DFT results

Q: What does r²SCAN+D3(BJ)-ATM give for CH$_{7}$N$_{7}$O$_{4}$ in #7 (at 4.5 GPa)?
A: The atomic volume is 7.7 Å^3/atom.
In experiments on CH7N7O4 (Pc) at ambient pressure, the volume is 9.59 Å³/atom (293 K, diffraction).

Q: What does AM05 give for FeW$_{3}$ in #225?
A: The atomic volume is 14.5 Å^3/atom.

Q: What does rVV10 give for C$_{3}$Cl$_{3}$BrN$_{2}$S$_{3}$ in #11?
A: The atomic volume is 20.9 Å^3/atom.

Task: estimate the r²SCAN+D3(BJ) result for C10H12Cl2AuN4O2 in P-1.
Answer: atomic volume 10.3 Å^3/atom

Q: What does PBEsol give for MoMn3Te4 in P-43m (remark: doubtful)?
A: The atomic volume is 24.9 Å^3/atom.

Task: estimate the r2SCAN result for Pb$_{3}$HgTe$_{4}$ in #215.
Answer: atomic volume 45.0 Å^3/atom

Q: What does r2SCAN give for MgBe$_{3}$Se$_{4}$ in #215 (ε$_{biax}$ = +3% in the (001) plane)?
A: The atomic volume is 19.9 Å^3/atom.

Q: What does HSE12 give for BaAgCuAs$_{2}$ in #129?
A: The atomic volume is 21.5 Å^3/atom.

Q: What does r2SCAN give for ferroelectric lithium tantalate (uniaxial [1$\bar{1}$00] strain of +1%)?
A: The atomic volume is 10.6 Å^3/atom.
In the lab, unstrained LiTaO3 (R3c) shows a volume of 10.57 Å³/atom (293 K, diffraction).

Task: estimate the EAM (force field) result for Ag$_{2}$CuAl$_{5}$ in #65.
Answer: atomic volume 16.2 Å^3/atom

Task: estimate the PBEsol result for NaPbSb in #186.
Answer: atomic volume 31.5 Å^3/atom

Q: What does PBEsol give for ordered Zr$_{2.5}$Ti$_{0.5}$GaC in #38?
A: The atomic volume is 16.8 Å^3/atom.

Task: estimate the PBEsol result for Cu$_{2}$MgCl$_{4}$ in #39 (at 0.5 GPa).
Answer: atomic volume 21.1 Å^3/atom

Task: estimate the SevenNet-l3i5 (machine-learned potential) result for Ba3La3InO9 in R3.
Answer: atomic volume 19.2 Å^3/atom

Q: What does vdW-DF2 give for SrPdTe in #109?
A: The atomic volume is 30.1 Å^3/atom.

Task: estimate the PBEsol result for NdHgPO in #166.
Answer: atomic volume 19.0 Å^3/atom

Task: estimate the WC result for MgZn$_{2}$ in #15.
Answer: atomic volume 15.7 Å^3/atom
Measurements on MgZn2 (P63/mmc) find a volume of 16.23 Å³/atom (diffraction).

Q: What does PET-OMat-S (machine-learned potential) give for W$_{2}$MoCo$_{3}$ in #25 (ε$_{biax}$ = -2.4% in the (010) plane)?
A: The atomic volume is 13.1 Å^3/atom.

Task: estimate the MACE-MPA-0 (machine-learned potential) result for Mn$_{4}$FePtCo$_{4}$ in #99.
Answer: atomic volume 12.2 Å^3/atom

Task: estimate the r2SCAN result for Fe2MnPd in Fm-3m (at 20 GPa) (remark: doubtful).
Answer: atomic volume 12.1 Å^3/atom

Task: estimate the LDA result for Ir3Pt2Al5 in P4/mmm.
Answer: atomic volume 13.5 Å^3/atom

Task: estimate the rev-vdW-DF2 result for Sn2NbSe5S in Cm.
Answer: atomic volume 25.2 Å^3/atom

Q: What does PET-OMat-S+D3(BJ) (machine-learned potential) give for palmierite-type Ba$_{3}$Nb$_{2}$O$_{8}$ (ε$_{biax}$ = +1% in the (0001) plane)?
A: The atomic volume is 18.0 Å^3/atom.
Experiment gives unstrained Ba3Nb2O8 (R-3m) a volume of 17.29 Å³/atom (diffraction).

Q: What does PBEsol give for Pb$_{3}$CdSe$_{4}$ in #123?
A: The atomic volume is 27.1 Å^3/atom.